Computed values

r2SCAN meta-GGA predicts that TaCo$_{2}$ [Fd$\bar{3}$m] has a magnetic moment of 1.04 μB per atom. PET-MAD-S 1.6 (machine-learned potential) gives cubic SrF$_{2}$ [Fm$\bar{3}$m] an atomic volume of 16.2 Å3/atom. In the lab, SrF2 (Fm-3m) shows a volume of 15.54 Å³/atom (diffraction). r2SCAN meta-GGA gives Mn$_{4}$BC [P4/mcc] (1/1 SL) a DOS within ~0.4 eV of E$_{F}$ of 1.086 states/eV per atom. DFT-LDA gives rock-salt HgSe an atomic volume of 22.2 Å3/atom. Experimentally, HgSe (F-43m) has a volume of 27.98 Å³/atom (diffraction). SevenNet-0 (machine-learned potential) predicts that MgMnMo$_{2}$O$_{8}$ [P2] (1/1 SL) has an atomic volume of 11.7 Å3/atom. r2SCAN meta-GGA predicts that ZrCu [Cmmm] has a DOS within ~0.4 eV of E$_{F}$ of 0.913 states/eV per atom. BEEF-vdW gives UAsSe [P4/nmm] a magnetic moment of 0.84 μB per atom. In experiments on UAsSe (P4/nmm), the saturation moment per atom is 0.43 μB (4.2 K, spontaneous moment from easy-axis magnetisation). HSE06 hybrid DFT gives SrCu2O2 [I41/amd] an atomic volume of 14.9 Å3/atom. GGA-PBEsol gives CoNiPt$_{2}$ [Pmmm] (2/2 SL) a mean nearest-neighbour (NN) distance of cobalt for a coordination number of 12 of 2.631 angstrom. GGA-PBEsol gives Zn$_{3}$Ir$_{3}$Co$_{2}$ [Pmmm] (1/1 SL) a DOS within ~0.4 eV of E$_{F}$ of 1.228 states/eV per atom, a spin polarization near the Fermi level of -38.93 % and a largest local spin magnetic moment μ$_{spin}$ of 1.446 μB. r²SCAN+rVV10 predicts that a 2D form of FeCl$_{2}$ (parallel-stacked bilayer, Cl on top of Fe) has a DOS within ~0.2 eV of E$_{F}$ of 0.721 states/eV per atom, a spin polarization near the Fermi level of -100 %, a largest local spin magnetic moment μ$_{spin}$ of 3.610 μB and a binding energy per unit area between the two layers of 0.213 J/m². r2SCAN meta-GGA predicts that Cd3Zn3S2Te4 [Pm] has a reciprocal of the direction-averaged inverse hole effective mass of 0.246 m₀.